r2SCAN+rVV10 run on SrNiSn2 (Cmcm) finished: volume = 24.0 Å³ per atom
r2SCAN+rVV10 run on Ho2InTe (Cmcm) finished: bulk modulus = 69 GPa
DD-r2SCANH with spin-orbit coupling run on ZnAlSbTe (Pmn21) finished: excess of the least direct gap over the band gap by DD-r2SCANH = 0.01 eV
an optimally tuned hybrid (PBE-based, with a spin-orbit correction) run on RbLa2CuS4 (Cmcm) finished: theoretical excess of the least direct gap over the band gap, by the optimally tuned hybrid = 0.04 eV
r2SCAN run on Pr4N3 (R-3m), (0001) surface finished: work function = 3.55 eV
r2SCAN run on Ca3IrO6 (R-3), (21-31) surface (remark: may be polar) finished: surface energy = 1.22 J/m²
r2SCAN run on L12 MnPt3 finished: volume = 14.9 Å³ per atom; vs observed: volume 14.80 Å³/atom (diffraction)
r2SCAN run on CuHg2InS4 (Pmn21) finished: volume = 23.5 Å³ per atom